Simulation summary

formula; space group; system; method; theoretical band gap [eV]; measured
hexagonal ordered W0.5Mo0.5S2; P-6m2, no. 187; +4.5% biaxial (0001) strain at constant perpendicular cell length; HSE06; 0.60; unstrained W0.5Mo0.5S2 (alloy, P63/mmc): band gap = 1.4 eV (photoluminescence at ambient conditions)
TaSn2S6; P-3m1; -; PBEsol; 0.00; -